Benchmark for rock-salt SnSb (Fm-3m)

### Volume
| source | value | notes |
|---|---|---|
| PBEsol+D3(BJ) | 26.98 Å³/atom | calculated |
| PET-MAD-S 1.6 (machine-learned potential) | 28.7 Å³/atom | calculated |
| DFT (PBEsol) | 28.21 Å³/atom | calculated |
| r²SCAN+D3(BJ) | 28.31 Å³/atom | calculated |
| HSE06 hybrid DFT | 28.53 Å³/atom | calculated |
| PBE+D3(BJ) | 28.16 Å³/atom | calculated |
| vdW-DF-cx | 28.45 Å³/atom | calculated |
| DFT-LDA | 27.58 Å³/atom | calculated |
| SCAN | 28.53 Å³/atom | calculated |
| r2SCAN meta-GGA | 28.89 Å³/atom | calculated |
| PBE+rVV10L | 29.13 Å³/atom | calculated |
| BEEF-vdW | 30.5 Å³/atom | calculated |
| DFT (PBE) | 29.63 Å³/atom | calculated |
| MS2 | 27.84 Å³/atom | calculated |
| experiment | 28.79 Å³/atom | diffraction |

### Density
| source | value | notes |
|---|---|---|
| r²SCAN+rVV10 | 7.02 g/cm³ | calculated |
| DFT (PBEsol) | 7.075 g/cm³ | calculated |
| DFT (PBE) | 6.74 g/cm³ | calculated |
| r2SCAN meta-GGA | 6.91 g/cm³ | calculated |
| vdW-DF-cx | 7.02 g/cm³ | calculated |
| experiment | 6.94 g/cm³ | B1 |

### Lattice constant a
| source | value | notes |
|---|---|---|
| r2SCAN meta-GGA | 6.139 Å | calculated |
| DFT (PBEsol) | 6.089 Å | calculated |
| DFT (PBE) | 6.181 Å | calculated |
| experiment | 6.13 Å | NaCl type |
| experiment | 6.142 Å | cubic B1 |
| experiment | 6.14 Å | NaCl type |